Task: estimate the PET-OMAD-S (machine-learned potential) result for CdSnAsSb (I212121, no. 24).
Answer: volume 31.0 Å³ per atom

Q: What does DFT-PBEsol give for TaMoRuPt (Pmmm)?
A: The lattice constant a is 3.889 Å, the lattice constant b is 3.926 Å, the lattice constant c is 3.955 Å, the density is 15.76 g/cm³ and the mean distance to the nearest neighbour is 2.763 Å.

Task: estimate the DFT-PBEsol result for LaFe2Ge2 (I4/mmm, no. 139) (uniaxial [100] strain of +1.6%).
Answer: calculated band gap 0.00 eV
In the lab, unstrained LaFe2Ge2 (I4/mmm) shows a band gap of 0 eV (a metal, no gap).

Q: What does HSE06+D3(BJ) give for V2MoWO10 (P-4, no. 81) (remark: not the ground state)?
A: The formation energy is -2.20 eV per atom.

Task: estimate the rVV10 result for ZrPt2Se4Te2 (P3m1, no. 156).
Answer: volume 24.8 Å³ per atom

Q: What does DFT-PBEsol give for CaZnSn (P63mc) (at 0.5 GPa) (remark: without LO-TO splitting)?
A: The highest zone-center phonon is 226 cm⁻¹.

Q: What does DFT-PBEsol give for YFe2SiP (I4mm, no. 107)?
A: The elastic constant C33 is 254.7 GPa, the elastic constant C44 is 122.0 GPa, the Poisson's ratio (Hill average) is 0.223, the longitudinal speed of sound in a polycrystal is 7.171 km/s, the transverse speed of sound in a polycrystal is 4.282 km/s and the elastic Debye temperature is 587.1 K.

Q: What does HSE06+D3 give for CO2 (carbon dioxide) (Pnma, no. 62) (at a pressure of 2 GPa)?
A: The lowest optical phonon at the zone centre (negative if imaginary) is 56.13 cm⁻¹.